DFT results

PET-OMat-S (machine-learned potential) run on C3 Nb2 Ta1 (C2/m, no. 12) (remark: without LO-TO splitting) finished: top optical phonon = 702 cm-1
SevenNet-0 (machine-learned potential) run on parascandolaite (potassium magnesium fluoride) finished: shear modulus (Hill average) = 43.22 GPa, Young's modulus (Hill average) = 107.2 GPa, elastic constant C11 = 124.8 GPa, elastic constant C12 = 40.92 GPa, elastic constant C44 = 44.07 GPa, Poisson's ratio (Hill average) = 0.241; vs experiment: shear modulus = 48.8 GPa, C11 = 138.5 GPa (298 K, ultrasonic pulse superposition), C12 = 44.1 GPa (298 K, ultrasonic pulse superposition), C44 = 49.83 GPa, Poisson's ratio = 0.234 (perovskite, single crystal, 298 K, Hill average of single-crystal constants, ultrasonic pulse)
DFT (PBE) run on lithium niobate (LiNbO₃) (Amm2, no. 38) finished: volume = 12.6 Å³/atom; vs experiment: LiNbO3 (R3c): volume = 10.62 Å³/atom (diffraction)
PET-OMAD-S (machine-learned potential) run on Al1 Ni3 Zn2 (P4/mmm, no. 123) finished: volume = 11.6 Å³/atom
DFT (PBE) run on N3 Nb1 Zr2 (P3̄m1, no. 164) finished: density = 7.542 g/cm³, mean distance to the nearest neighbour = 2.258 Å, lattice constant a = 3.212 Å, lattice constant c = 7.822 Å, mean distance from the Nb site to its 6 nearest neighbours = 2.241 Å
HSE06 hybrid DFT run on Ge1 O8 Sn3 (P2/m, no. 10) finished: calculated band gap = 3.43 eV
MACE-MPA-0 (machine-learned potential) run on W2MoN3 (Amm2), +3% biaxial strain in the (010) plane, other dimensions held finished: energy relative to the unstrained cell = 53.06 meV/atom, mean in-plane stress, positive in tension = 26.12 GPa
rSCAN run on I1 Nb1 P1 (P6̄m2, no. 187), under 2 GPa finished: calculated band gap = 0.00 eV
SevenNet-l3i5 (machine-learned potential) run on Mg1 O8 Re4 (R3̄m, no. 166) (remark: doubtful: it relaxed to a cell whose proportions differ from the given one's by over 8%) finished: shear modulus (Hill average) = 64.59 GPa, Young's modulus (Hill average) = 170.8 GPa, elastic constant C11 = 324.2 GPa, elastic constant C12 = 216.3 GPa, elastic constant C13 = 63.13 GPa, elastic constant C33 = 210.8 GPa
r2SCAN+D3(BJ) run on Ca2P (R-3m), -1.5% biaxial strain in the (0001) plane finished: volume = 33.5 Å³/atom
rev-vdW-DF2 run on Ge1 Sb2 Se4, 2D form, uniaxial strain of +2% in the sheet plane, transverse to the shortest primitive vector, no Poisson relaxation (remark: doubtful) finished: work function = 5.13 eV
DFT (PBEsol) run on Ag1 Cu1 Ga2 Se4 (I4̄, no. 82), under 6 GPa finished: calculated band gap = 0.36 eV